TaRu3 (Pm-3m, no. 221) was studied in r2SCAN, where its V/N equals 14.5 Å³ per atom.
Fe4Ni (R-3m, no. 166) was studied in r2SCAN, where its V/N equals 11.6 Å³ per atom.
TlDy3Te2 (C2/m, no. 12) was studied in r2SCAN, where its V/N equals 29.6 Å³ per atom.
Within r2SCAN+rVV10, Cd4Te2SeS (I-4) is found to have a V/N of 30.4 Å³ per atom.
Within r2SCAN, Sr4Nb3O10 (Pbca, no. 61) is found to have a V/N of 13.7 Å³ per atom.
LiTa3O8 (P21/c) was studied in r2SCAN, where its V/N equals 11.4 Å³ per atom. In experiments on LiTa3O8 (C2/c), the volume is 11.41 Å³/atom (diffraction).
Within r2SCAN, BaRuO4 (I41/a) is found to have a V/N of 16.7 Å³ per atom.
Within r2SCAN, Ba3(AsO4)2 (R-3m) is found to have a V/N of 15.8 Å³ per atom. Experiment gives Ba3(AsO4)2 (R-3m) a volume of 15.63 Å³/atom (diffraction).
Sc6TeO12 (R-3, no. 148) was studied in r2SCAN, where its V/N equals 11.3 Å³ per atom.
ScCu6Si2 (P-3m1) was studied in r2SCAN, where its V/N equals 13.2 Å³ per atom.
Within r2SCAN+rVV10, Ta6W5Ru (Immm) is found to have a V/N of 16.5 Å³ per atom.
SrNi3Ga2 (Cmmm) was studied in r2SCAN, where its V/N equals 15.7 Å³ per atom.
Within r2SCAN, NaCl-type PaAs is found to have a V/N of 24.2 Å³ per atom.
ordered Mg0.75Cd0.25Se (Pmn21, no. 31) was studied in r2SCAN, where its V/N equals 26.9 Å³ per atom.
Tl4SiS4 (Cc, no. 9) was studied in r2SCAN+rVV10, where its V/N equals 26.9 Å³ per atom.
WTeS (P-3m1, no. 164) was studied in r2SCAN+rVV10, where its V/N equals 22.0 Å³ per atom.
Within r2SCAN, CaHgZn2O4 (I-42m) is found to have a V/N of 14.3 Å³ per atom.
Within r2SCAN+rVV10, KTmS2 (R-3m) is found to have a V/N of 24.6 Å³ per atom. Measurements on it find a volume of 24.92 Å³/atom (293 K, diffraction).
Within r2SCAN, CdSi2O5 (Pbam, no. 55) is found to have a V/N of 9.5 Å³ per atom.
Within r2SCANh, wulfenite (PbMoO4) (I41/a) is found to have a V/N of 14.9 Å³ per atom. In experiments on it, the volume is 14.90 Å³/atom (diffraction).
Within r2SCAN, K6Ti2O7 (P21/c, no. 14) is found to have a V/N of 19.1 Å³ per atom. Experiment gives it a volume of 19.16 Å³/atom (diffraction).
Within r2SCAN, CdAlSbTe (Pmm2) is found to have a V/N of 32.2 Å³ per atom.
Within HSE06, K2NiF4-type CaNdAlO4 (I4mm, no. 107) is found to have a V/N of 11.7 Å³ per atom.
Er2Te4O11 (C2/c, no. 15) was studied in HSE06, where its V/N equals 14.4 Å³ per atom. In experiments on it, the volume is 14.23 Å³/atom (diffraction).